LDA gives Li2AgSn (space group Fm-3m, no. 225) an average volume per atom of 15.5 Å^3/atom. When it is measured, the volume is 17.68 Å³/atom (diffraction).

LDA gives SnSe3 (space group P4/mmm) an average volume per atom of 23.2 Å^3/atom.

r2SCAN gives YScO4 (space group Cm) an average volume per atom of 11.7 Å^3/atom.

MACE-MPA-0 (machine-learned potential) gives MgZn4SeTe4 (space group Imm2, no. 44) (+1.2% [001] uniaxial strain) an average volume per atom of 29.6 Å^3/atom.

SevenNet-0 (machine-learned potential) predicts that SnTaNbSO5 (space group Cm, no. 8) has an average volume per atom of 17.1 Å^3/atom.

PET-OMat-S (machine-learned potential) predicts that NiPtAg2O4 (space group P2/m) (+3% uniaxial strain along [010]) has an average volume per atom of 13.7 Å^3/atom.

HSE06 predicts that Si4GeSn3 (space group P2, no. 3) (+1.2% [001] uniaxial strain) has an average volume per atom of 25.6 Å^3/atom.

r2SCAN predicts that BaMg2N2 (space group P-3m1, no. 164) (at p = 9 GPa) has an average volume per atom of 14.4 Å^3/atom.

r2SCAN predicts that Sr2ZnAsSb (space group P21/m, no. 11) has an average volume per atom of 31.3 Å^3/atom.

PET-OMat-S (machine-learned potential) predicts that Tl2SnMg2Te4 (space group C2/m) has an average volume per atom of 34.5 Å^3/atom.

AM05 predicts that BaSrAl4O8 (space group P1) has an average volume per atom of 14.5 Å^3/atom.

SevenNet-l3i5 (machine-learned potential) gives Mg4Cu3Ga (space group P4/mmm, no. 123) an average volume per atom of 16.5 Å^3/atom.

AM05 predicts that Ba4N2HI (space group R-3m, no. 166) (+0.75% [0001] uniaxial strain) has an average volume per atom of 27.6 Å^3/atom.

HISS predicts that MnFePt2Ni8 (space group C2/m, no. 12) has an average volume per atom of 12.9 Å^3/atom.

LDA predicts that Cd3HgS2Te2 (space group R3m, no. 160) has an average volume per atom of 28.9 Å^3/atom.

HSE06 gives AlBP2 (space group Pmn21, no. 31) an average volume per atom of 15.6 Å^3/atom.

HSE06 gives LiRhF4 (space group Cmmm) (+2.4% uniaxial strain along [010]) an average volume per atom of 11.7 Å^3/atom.

r2SCAN+SOC predicts that Mo2CSi (space group Pmn21, no. 31) has an average volume per atom of 12.9 Å^3/atom.

r2SCAN gives LiAgPb2I6 (space group R3, no. 146) (at p = 6 GPa) an average volume per atom of 31.8 Å^3/atom.

PBEsol predicts that rubidium cadmium chloride (space group P63/mmc, no. 194) has an average volume per atom of 28.3 Å^3/atom. Measurements on RbCdCl3 (Pnma) find a volume of 26.90 Å³/atom (diffraction).

PET-MAD-S 1.6 (machine-learned potential) gives Cs2SrF4 (space group I4/mmm, no. 139) (at p = 4 GPa) an average volume per atom of 21.8 Å^3/atom.

LDA gives CdBi2PbO6 (space group R3, no. 146) an average volume per atom of 14.7 Å^3/atom.

HSE06 predicts that Cu2MgTiS2Se2 (space group Fmm2) has an average volume per atom of 21.4 Å^3/atom.

r2SCAN gives Sn4PbS2Se3 (space group Imm2) (at 3 GPa) an average volume per atom of 25.3 Å^3/atom.

r2SCAN gives kesterite BeCu2SnSe4 an average volume per atom of 21.5 Å^3/atom.

PBEsol+D3(BJ) predicts that B1 cadmium sulfide (+4.5% [001] uniaxial strain) has an average volume per atom of 19.4 Å^3/atom. Measurements on unstrained CdS (F-43m) find a volume of 24.81 Å³/atom (diffraction).

AM05 gives W2Mo2Si7Ge (space group I4mm, no. 107) an average volume per atom of 13.4 Å^3/atom.

non-SCC DFTB (tight binding) gives orthorhombic tridymite (silica) (space group C2221, no. 20) (-2% biaxial strain parallel to (100)) an average volume per atom of 13.2 Å^3/atom. Experiment gives unstrained SiO2 (C2221) a volume of 15.08 Å³/atom (diffraction).

HSE06 predicts that zinc-blende gallium antimonide (space group F-43m, no. 216) has an average volume per atom of 28.9 Å^3/atom.

r2SCAN gives Ru2AlGa (space group P4/mmm, no. 123) an average volume per atom of 13.4 Å^3/atom.

PET-OMat-S (machine-learned potential) gives dinickel germanide (space group P63/mmc, no. 194) (-1% biaxial strain parallel to (11-20)) an average volume per atom of 11.7 Å^3/atom.

LDA gives SnGe7C2 (space group I-4m2, no. 119) an average volume per atom of 18.1 Å^3/atom.